{"compound": "cubic SrTiO3", "space_group": "Pm-3m", "system": "at 8 GPa", "method": "PET-MAD-S 1.6 (machine-learned potential)", "average volume per atom [A^3/atom]": 11.4, "lab value": "SrTiO3 (Pm-3m) at ambient pressure: volume 11.85 Å³/atom (diffraction)"}
{"compound": "CdS2Zn", "space_group": "P3m1", "method": "PBE+D3", "elastic stiffness coefficient c33 [GPa]": 121.1, "elastic stiffness coefficient c44 [GPa]": 19.21}